Calculated properties

We ran r²SCAN on a neutral P interstitial in PdPS (P213) (24-atom cell) and found that its density of states within about 0.4 eV of the Fermi level is 0.406 states/eV per atom.
We ran SCAN on a two-dimensional crystal of ISi2Te2 (P-1, triclinic) (number of layers: 1) and found that its electron affinity is 3.37 eV.
When a neutral vacant magnesium site in Mg2Pd8Pt3 (P-1, triclinic) (26-atom simulation cell, with respect to the elemental phases) is calculated with r²SCAN, the formation energy is 3.33 eV.
We ran r²SCAN+D3(BJ) on ordered TiBr2.5I0.5 (Amm2, orthorhombic) and found that its theoretical band gap is 0.43 eV.
We ran HSE06+D3(BJ) on a two-dimensional crystal of Sb2Te5 (C2/m, monoclinic) (2-layer) and found that its electron affinity is 4.31 eV.
When UOSe (P4/nmm) is calculated with r²SCAN, the largest spin moment on one atom is 1.732 μB. Experiment gives it an ordered moment of 2.21 μB (for U, 4.2 K).
When FeMn2Ni6Pd2Pt (P1, triclinic) is calculated with r²SCAN, the density of states within about 0.4 eV of the Fermi level is 0.532 states/eV per atom, the spin polarisation near the Fermi level is -42.51 %, the largest spin moment on one atom is 3.849 μB and the energy of mixing from Mn2FePtNi8 and Mn2FePtPd8 in the Cm structure is 32.83 meV/atom.
When the (10-10) face of Al2CuRu3 (P-3m1, trigonal) (7.3-Å-thick slab) is calculated with HSE06, the density of states within about 0.2 eV of the Fermi level is 0.373 states/eV per atom.
When the (001) face of CuFe2Pd6 (Fmmm, orthorhombic) (11.6-Å-thick slab) is calculated with r²SCAN, the surface energy is 1.82 J/m².
When the (11-20) face of Ag2NaSe2Tl (P-3m1, trigonal) (4.5-Å-thick slab) is calculated with HSE06, the mean distance to the nearest neighbour is 2.732 Å, the distance between the film's outermost nuclei is 4.136 Å and the shortest distance between two atoms is 2.581 Å.
We ran r²SCAN on GeMg2O4 (R-3, rhombohedral) and found that its mean electron effective mass is 0.41 electron masses.
When manganese substituting for vanadium in HO2SrV (P4/mmm, tetragonal) (1 of 8 replaced) is calculated with r²SCAN, the lattice constant a is 3.938 Å, the lattice constant c is 3.667 Å, the mean distance from the doped site to its 6 nearest neighbours is 1.937 Å and the change in volume per atom is 0.019 %.
We ran SevenNet-0 (machine-learned potential) on a neutral Ga vacancy in SrMg2AuGa (I4mm) (25-atom cell, from the pure elements) and found that its formation energy is 0.86 eV.
We ran PBEsol on Pd substituting for Cu in orthorhombic Cu2GeSe3 (Imm2) (1 in 10) (remark: doubtful: it relaxed to a cell whose proportions differ from the given one's by over 8%) and found that its density of states within about 0.4 eV of the Fermi level is 0.276 states/eV per atom.
When KLiSe (P4/nmm, tetragonal) is calculated with vdW-DF2, the bulk modulus is 25 GPa.
When bismuth substituting for tin in CuHfSn (I4/mmm, tetragonal) (1 of 10 replaced) is calculated with MACE-MPA-0 (machine-learned potential), the substitution energy is 0.65 eV.
We ran PBEsol on Au5Hf (C2/m, monoclinic) and found that its density of states within about 0.4 eV of the Fermi level is 0.430 states/eV per atom.
When neutral cadmium on the iodine site (3-fold site) in CdI4S8Sb6 (P-1, triclinic) (38-atom simulation cell, with respect to the elemental phases) is calculated with LDA (remark: doubtful: it includes the strain energy of another functional's geometry), the formation energy is 2.81 eV.
We ran PBEsol on a neutral vacant silicon site (site 3 of 5) in ordered Sn0.0625Si0.4375Ge0.5 (Pmm2, orthorhombic) (32-atom simulation cell, with respect to the elemental phases) and found that its formation energy is 2.18 eV.
We ran SevenNet-0 (machine-learned potential) on Co2Sn3V (Cmmm, orthorhombic) and found that its volume is 18.2 Å³ per atom.
We ran PBEsol+DMFT on C8MoSi6W (Amm2, orthorhombic) and found that its largest lasting moment of a d shell in the paramagnet is 1.125 μB and its largest instantaneous moment of a d shell is 2.010 μB.
We ran r²SCAN on Ta substituting for Zr in ZrFeCoIn (F-43m) (25% Ta) and found that its lattice constant a is 6.185 Å, its mean distance from the doped site to its 8 nearest neighbours is 2.615 Å and its change in volume per atom is -1.531 %.
When a neutral vacant sodium site (next to 3 S and 3 Se) in Na2Nb2SSe3 (P3m1, trigonal) (32-atom supercell) is calculated with r²SCAN+rVV10 (remark: doubtful), the net spin moment of the cell is 0.500 μB and the largest spin moment on one atom is 0.056 μB.
We ran r²SCAN on a neutral vacant zirconium site (next to 5 Ni, 7 V and 4 Zr) in NiVZr (Amm2, orthorhombic) (36-atom supercell) and found that its density of states within about 0.4 eV of the Fermi level is 1.115 states/eV per atom.